DFT results

B2 MnPd [Pm-3m], -1.2% biaxial strain in the (001) plane / PBEsol+SOC (remark: not the ground state) / near-Fermi-level density of states (DOS, window half-width ≈ 0.2 eV) 0.555 states/eV per atom / largest local spin magnetic moment μ_spin 3.879 Bohr magnetons / largest orbital moment magnitude on any atom 0.029 Bohr magnetons; vs experimental value: unstrained MnPd (P4/mmm): ordered moment = 4.4 μB (for Mn, neutron diffraction)
GaBPAs [No. 160], (0001) plane strained biaxially by +2.4%, remaining dimensions unchanged / r²SCAN (remark: without LO-TO splitting) / highest-frequency Γ mode without LO–TO splitting 702 cm^-1
AlGaS2Te [Pmm2], +4.5% shear strain between [100] and [001] / r²SCAN / harmonic average of the effective mass of holes over crystal directions 1.992 m_e / strain energy 3.964 meV atom⁻¹ / shearing stress 1.093 GPa
3R-indium zinc sulfide / CAM-B3LYP / calculated bandgap 4.1 eV; vs experimental value: band gap = 2.99 eV (single crystal, 91 K, optical absorption)
D023 MnPd3 [I4/mmm], -4.5% biaxial strain in the (001) plane / SevenNet-0 (machine-learned potential) / volume per atom 15 Å3/atom; vs experimental value: unstrained MnPd3 (I4/mmm): volume = 14.83 Å³/atom (diffraction)
Cs2PtIClBr2 [No. 6] / r2SCAN+rVV10 / heat of formation -1.5 eV per atom
NiWSe4 [No. 13], ε_[100] = +0.75%, uniaxial / r²SCAN / volume per atom 19 Å3/atom
CaYAg2Ga4 [No. 38] / r²SCAN / heat of formation -0.5 eV per atom